[r²SCAN] AgCuTi (P3m1, no. 156): direction-averaged ρλ = 9.280 10⁻¹⁶ Ω m², ρλ figure of merit for basal-plane transport = 7.902 10⁻¹⁶ Ω m², ρ × λ parallel to the c axis = 14.25 10⁻¹⁶ Ω m², Poisson's ratio (Voigt–Reuss–Hill average) = 0.396, polycrystalline longitudinal sound velocity = 4.368 km s⁻¹, vt (polycrystal) = 1.810 km s⁻¹
[GGA-PBEsol] rock-salt KBr (Fm-3m): Hill-averaged shear modulus GH = 8.15 GPa, Hill-averaged Young's modulus = 20.81 GPa, C11 = 36.91 GPa, C12 = 4.80 GPa, C44 = 4.99 GPa, Poisson's ratio (Voigt–Reuss–Hill average) = 0.276; vs experiment: shear modulus = 7.2 GPa (rocksalt), Young's modulus = 26.9 GPa (cubic, single crystal), C11 = 34.6 GPa (rock-salt, single crystal, 293 K), C12 = 5.8 GPa (cubic, single crystal, 298 K), C44 = 5.07 GPa (cubic, single crystal, 298 K), Poisson's ratio = 0.3 (rocksalt)
[optB88-vdW] NbIr (P4/mmm, no. 123): N(E) within ~0.2 eV of EF = 0.827 states/eV per atom, mean magnitude of the group velocity on the Fermi surface = 6.169 10⁵ m/s, intraband plasma frequency ωp (isotropic average) = 7.750 eV, bare in-plane plasma frequency ωp,ab = 7.807 eV, intraband plasma energy for polarisation parallel to the c axis = 7.636 eV, direction-averaged ρλ = 5.830 10⁻¹⁶ Ω m²
[PET-OMAD-S+D3(BJ) (machine-learned potential)] zinc-blende aluminum phosphide: E_f = -0.51 eV per atom; vs experiment: formation enthalpy = -167 kJ/mol (zinc blende, 298 K)
[GGA-PBEsol] Sn2Cu (P-3m1, no. 164): volume per atom = 21.4 A^3/atom
[MS2] AlB2-type titanium diboride (P6/mmm, no. 191), pressurized to 2.5 GPa: N(E) within ~0.2 eV of EF = 0.127 states/eV per atom
[LAK] breithauptite (nickel antimonide) (P63/mmc, no. 194): volume per atom = 18.1 A^3/atom; vs experiment: volume = 17.28 Å³/atom (diffraction)
[HSE06] InAl2As2Sb (I-4m2): calculated band gap = 1.34 eV
[HSE06@PBE] wurtzite zinc selenide (P63mc, no. 186): calculated band gap = 2.36 eV; vs experiment: band gap = 2.8 eV (wurtzite)
[LDA] defect chalcopyrite cadmium gallium selenide: volume per atom = 24.2 A^3/atom; vs experiment: volume = 25.28 Å³/atom (diffraction)
[LDA] Mg3PbS4 (Pm-3m): polycrystalline longitudinal sound velocity = 5.566 km s⁻¹, vt (polycrystal) = 3.221 km s⁻¹, Debye temperature derived from elastic moduli = 396.1 K
[GGA-PBEsol] RuNi (R-3m, no. 166): N(E) within ~0.2 eV of EF = 1.309 states/eV per atom, mean magnitude of the group velocity on the Fermi surface = 3.715 10⁵ m/s, intraband plasma frequency ωp (isotropic average) = 7.449 eV, bare in-plane plasma frequency ωp,ab = 7.782 eV, intraband plasma energy for polarisation parallel to the c axis = 6.733 eV, direction-averaged ρλ = 4.711 10⁻¹⁶ Ω m²
[HSE06] rock-salt lead selenide, +2.4% uniaxial deformation along [001]: calculated lowest direct bandgap = 0.781 eV; vs experiment: unstrained PbSe (rocksalt, Fm-3m): smallest direct gap = 0.29 eV (300 K)
[GGA-PBEsol] rock-salt lanthanum monotelluride (Fm-3m, no. 225), pressurized to 1.5 GPa: N(E) within ~0.2 eV of EF = 0.664 states/eV per atom, mean magnitude of the group velocity on the Fermi surface = 6.650 10⁵ m/s, intraband plasma frequency ωp (isotropic average) = 5.066 eV, direction-averaged ρλ = 13.55 10⁻¹⁶ Ω m²
[GGA-PBEsol] wurtzite zinc sulfide: C33 = 150.7 GPa, C44 = 28.33 GPa, Poisson's ratio (Voigt–Reuss–Hill average) = 0.313, polycrystalline longitudinal sound velocity = 5.430 km s⁻¹, vt (polycrystal) = 2.833 km s⁻¹, Debye temperature derived from elastic moduli = 352.6 K; vs experiment: C33 = 140.8 GPa, C44 = 28.6 GPa, Poisson's ratio = 0.31 (single crystal); ZnS (F-43m): transverse speed of sound = 2.776 km/s (295 K, Voigt-Reuss-Hill average of measured elastic constants); ZnS (sphalerite, F-43m): longitudinal speed of sound = 5.36 km/s; ZnS (β (cubic), F-43m): Debye temperature = 340 K (single crystal)
[PET-MAD-S 1.6 (machine-learned potential)] ZnCu (P63/mmc, no. 194): Hill-averaged shear modulus GH = 51.22 GPa, Hill-averaged Young's modulus = 133.8 GPa, C11 = 168.6 GPa, C12 = 93.39 GPa, C13 = 70.28 GPa, C33 = 232.3 GPa; vs experiment: ZnCu (Pm-3m): shear modulus = 36.9 GPa (298 K, Hill average of single-crystal elastic constants, ultrasonic); ZnCu (bcc): Young's modulus = 98.067 GPa (polycrystal)